DFT results

4H-Ag, uniaxially strained by +0.75% along [1-100]
functional: MACE-MPA-0 (machine-learned potential)
atomic volume: 18.1 Å^3/atom
observed: unstrained Ag (P63/mmc): volume 18.04 Å³/atom (diffraction)

orthorhombic GaB2N3 [No. 44], -0.8% (001) biaxial strain
functional: GGA-PBEsol
first-shell N bond distance (max.): 1.625 Å
ε_zz (z normal to the (001) plane): 0.534 %

AlAs
functional: PBE0@PBE
calculated energy gap: 2.78 eV
observed: band gap 2.15 eV (zincblende, 298 K)

Ti3VB4 [Pm], +3% biaxial strain in the (001) plane
functional: GGA-PBE
atomic volume: 10.7 Å^3/atom

tetragonal NbMo3 [No. 123]
functional: GGA-PBE
D(E) averaged from about 0.2 eV below to about 0.2 eV above E_F: 0.499 states/eV per atom
Fermi-surface average of v_F: 7.283 10⁵ m/s

zinc-blende CdSe
functional: DFT-LDA
bulk modulus K: 58 GPa
observed: CdSe (wurtzite, P63mc): bulk modulus 53 GPa

monoclinic HfSi2O6 [No. 15]
functional: GGA-PBEsol
remark: doubtful
electron effective mass: 1.10 m₀

tetragonal CaPbTi2O6 [No. 99]
functional: GGA-PBEsol
remark: without LO-TO splitting
ω_max(Γ): 787 cm-1